First-principles data

monoclinic Ge2BiSb3Te8 [Pm, No. 6], 2D form, 1L nanosheet / HSE06@PBE (remark: doubtful) / electron affinity: 4.60 eV
orthorhombic Ga3NiPt4Y2 [C222, No. 21], aluminum replacing gallium (Al_{Ga}) (8-fold site), 1/9 substitution / HSE06 (remark: doubtful: it includes the strain energy of another functional's geometry) / substitution energy: -0.39 eV
hexagonal CoHfYAs2 [P6_3mc, No. 186], neutral arsenic on the hafnium site (As_{Hf}), 30-atom cell, chemical potentials of the pure elements / PET-OMat-S+D3(BJ) (machine-learned potential) / formation energy: 2.98 eV
orthorhombic Al2CuIr [Cmme, No. 67] / LAK / density of states within about 0.4 eV of the Fermi level: 0.078 states/eV per atom
tetragonal La2MgN2 [I4/mmm, No. 139], iron replacing magnesium (Fe_{Mg}), 1/5 substitution / r²SCAN / substitution energy: 0.20 eV
tetragonal SnInMg2Sr [I4mm, No. 107], sodium replacing strontium (Na_{Sr}), 1/9 substitution / r²SCAN / density of states within about 0.4 eV of the Fermi level: 0.243 states/eV per atom
Co2Fe3Mn2, (110)-oriented film, thickness ≈ 11 Å, indices referred to the ordered cell, Ni substituted for the outermost Co / r²SCAN / calculated band gap: 0.00 eV
CdZn4S5 [Imm2], (100) surface, 3.8 Å film / HSE06 / calculated smallest direct gap: 3.727 eV; vs measured: CdZn4S5 (alloy, F-43m): band gap 3.25 eV (film, 190 nm, optical absorption)
monoclinic WMoS2Se2 [P2/m, No. 10] / rev-vdW-DF2 / hole mass (harmonic mean over directions): 0.877 m_e / shear modulus (Hill average): 38.08 GPa / Young's modulus (Hill average): 92.30 GPa / highest zone-centre vibration of the computed cell: 419.6 cm⁻¹ / median energy of the optical transitions: 3.861 eV / energy of mixing from WSSe and MoSSe in the Pnnm structure: -1.975 meV/atom
LaCrCl2F4 [I4/mmm] / PBEsol+DMFT / largest lasting moment of a d shell in the paramagnet: 2.960 μB / largest instantaneous moment of a d shell: 3.064 μB
monoclinic VNbC (010) surface [C2/m, No. 12], film 4.5 angstroms in thickness / r²SCAN+D3(BJ)-ATM / calculated band gap: 0.00 eV
In2HfO5, (001) film, about 11 Å thick (on the ordered crystal's own axes), with V for the outermost In / PBEsol (remark: doubtful) / largest spin moment on one atom: 1.350 μB
monoclinic NbBa2Li3N4 (001) surface [C2/c, No. 15], film 9.6 angstroms in thickness / PBEsol / surface energy: 0.90 J/m2
Ni3Sn-type AlLa3 (0001) surface [P6_3/mmc, No. 194], film 10.7 angstroms in thickness / r²SCAN+SOC / density of states within about 0.2 eV of the Fermi level: 1.025 states/eV per atom
monoclinic VBa2S4 [P2_1/m, No. 11], indium replacing vanadium (In_{V}), 1/4 substitution / HSE06 (remark: doubtful: the cell isn't fully relaxed) / density of states within about 0.4 eV of the Fermi level: 0.002 states/eV per atom / net spin moment of the cell: 2 μB / largest spin moment on one atom: 0.937 μB
monoclinic Al2ScAg3O6 [C2/m, No. 12] / HSE06 (remark: doubtful: it includes the strain energy of another functional's geometry) / energy of mixing from AgAlO2 and AgScO2 in the R-3m structure: 27.81 meV/atom
tetragonal Au4Pd2Sr (100) surface [I4/mmm, No. 139], film 10.4 angstroms in thickness / r²SCAN / work function: 4.63 eV
orthorhombic Bi4Ca4SrBa3S2 [Amm2, No. 38] / HSE06 / volume: 35.9 Å³/atom
hexagonal SnZrScC (10-10) surface [P6_3mc, No. 186], film 11.6 angstroms in thickness / r²SCAN / mean distance to the nearest neighbour: 2.446 Å / distance between the film's outermost nuclei: 10.42 Å / shortest distance between two atoms: 2.155 Å
Be3HgZn2Te6 [P3m1], neutral Be vacancy (site 2 of 3), 36-atom cell / DSH (remark: doubtful: the moment doesn't fit the electron count, so bands are partly filled on this k-mesh) / calculated widest gap near the Fermi level: 1.288 eV / calculated gap between filled and empty levels: 0.000 eV / net spin moment of the cell: 0.500 μB / largest spin moment on one atom: 0.128 μB
trigonal FeBaTeO6 [P312, No. 149] / PBEsol (remark: doubtful) / bulk modulus: 101 GPa
orthorhombic Ni2Ti2GeSi (110) surface [Pmc2_1, No. 26], film 9.7 angstroms in thickness / PBEsol / work function: 5.08 eV
hexagonal In6Pt4Ba [P-6m2, No. 187], gallium replacing indium (Ga_{In}) (12-fold site), 1/18 substitution / r²SCAN+SOC / density of states within about 0.4 eV of the Fermi level: 0.346 states/eV per atom
orthorhombic HgCd2S2Se (010) surface [Imm2, No. 44], film 6.3 angstroms in thickness / HSE06 / surface energy: 0.33 J/m2